HfTiNS (P6$_{3}$mc) was studied in mBEEF, where its DOS within ~0.2 eV of E$_{F}$ equals 0.413 states/eV per atom.
Within GGA-PBEsol, beta-ErH2 ((110) in-plane biaxial strain of +2%) is found to have a magnetic moment of 0.83 μ_B/atom.
Within PET-OMat-S (machine-learned potential), La$_{2}$Ge$_{2}$Te (R$\bar{3}$m) is found to have a ΔE$_{f}$ of -1.10 eV atom⁻¹.
Mo$_{4}$C$_{3}$ (R3m) was studied in HSE (remark: doubtful: it includes the strain energy of another functional's geometry), where its ΔE$_{f}$ equals 0.03 eV atom⁻¹.
NaLiBF$_{5}$ (C2/c) was studied in PET-MAD-S 1.6 (machine-learned potential), where its volume equals 11.3 A^3/atom.
Within rev-vdW-DF2, TiHfSb (I4/mmm) is found to have a ΔE$_{f}$ of -0.36 eV atom⁻¹.
Within rVV10, Zr$_{4}$P$_{2}$Se$_{3}$S (Pm) (-2.25% uniaxial strain along [100]) is found to have a lowest zone-centre optic mode frequency (negative when imaginary) of 85.73 cm^-1.
GaAl3N4 (Amm2) (+2% uniaxial strain along [100], other dimensions held) was studied in WC, where its computed minimum direct energy gap equals 3.161 eV. Experiment gives Al0.75Ga0.25N (alloy, wurtzite, P63mc) a band gap of 5.25 eV (film, 300 K, deep-UV photoluminescence).
O (P4$_{2}$/mnm) (at 4.5 GPa) was studied in GW (G0W0 from HSE06), where its computed E$_{gap}$ equals 6.99 eV.
Within GGA-PBEsol, LiInP (P$\bar{3}$m1) is found to have an average electron effective mass of 0.35 m_e.
Mg$_{2}$HgZnTe$_{2}$Se$_{2}$ (Pmm2) was studied in GGA-PBEsol, where its G$_{VRH}$ equals 15.48 GPa, its Young's modulus E in the Hill approximation equals 41.70 GPa, its highest Gamma-point phonon wavenumber of the calculated cell equals 275.7 cm^-1, its ΔE$_{mix}$ vs. Pmm2 Mg$_{2}$HgZnTe$_{4}$ and Pmm2 Mg$_{2}$HgZnSe$_{4}$ equals 16.36 meV atom⁻¹, its VRH Poisson's ratio equals 0.347 and its polycrystalline longitudinal elastic wave velocity v$_{l}$ equals 3.555 km/s.
CuAuMnGeSe$_{4}$ (I$\bar{4}$) was studied in vdW-DF2, where its magnetic moment equals 0.45 μ_B/atom.
Within r2SCAN+D3(BJ)-ATM, Al$_{5}$N$_{2}$As$_{3}$ (I$\bar{4}$m2) is found to have a total (electronic + ionic) dielectric constant of 12.1.
Be3ZnS2Se2 (R3m) (-4.5% biaxial strain in the (0001) plane, other dimensions held) was studied in B1WC, where its computed E$_{gap}$ equals 1.99 eV.
MnCo2Sn3 (Cmmm) (+2% biaxial strain in the (100) plane) was studied in r²SCAN (remark: doubtful: the cells may be in different spin or electronic states, so their differences needn't come from the stated change), where its out-of-plane strain ε$_{⊥}$ for the (100) orientation equals -1.036 %.
Co$_{2}$Ga$_{3}$ (P$\bar{3}$m1) was studied in SevenNet-l3i5 (machine-learned potential), where its lowest zone-centre optic mode frequency (negative when imaginary) equals 122.4 cm^-1.